First-principles data

Crystal, Symmetry, Method, Mean atomic volume [A^3/atom], experimental value
Sc2ZrAg, Fm-3m, LDA, 20, -
In3TeSe3, R-3, r2SCAN+rVV10, 30, -
In2CdGeN4, I-42m, r2SCAN+rVV10, 14, -
pyrochlore Sn2Lu2O7, -, HSE06, 12, -
Sr5Sb2O2, Ima2, r2SCAN+rVV10, 29, -
Sc5SbTe4, R-3m, r2SCAN+rVV10, 25, -
Mg2Si, Fm-3m, r2SCAN, 21, volume = 21.22 Å³/atom (diffraction)
Sc3TaN4, P2/c, r2SCAN, 11, -
geikielite (MgTiO3), R-3, r2SCAN, 10, volume = 10.25 Å³/atom (diffraction)
Zn2TeS, Cm, r2SCAN+rVV10, 23, -
YMoB3, P21/m, r2SCAN, 12, -
Rh5FeMg4, P4/mmm, r2SCAN, 14, -
Ti2CaBaO6, I4mm, r2SCANh, 12, -
AlGeTe3, P-31m, r2SCAN+rVV10, 30, -
NaLiSi2O5·2H2O, C2/c, r2SCAN, 10, volume = 10.04 Å³/atom (diffraction)
Y3AlSe6, Cmc21, r2SCAN, 26, -
Sn2HgMgP4, I-4, HSEsol, 25, -
Ga3MgY, Cmcm, r2SCAN, 21, -
SnTaTi2, Cmcm, r2SCAN, 18, -
GaCu2Na3O6, C2/m, r2SCAN, 11, -
Ga2SiTe, Pna2_1, HSE06, 26, -
AlCo2Gd2, Immm, r2SCAN, 19, volume = 19.27 Å³/atom (diffraction)
TaCu3Te3S, R3m, r2SCAN+rVV10, 24, -
rock-salt NaCl, Fm-3m, r2SCAN+rVV10, 21, volume = 22.43 Å³/atom (diffraction)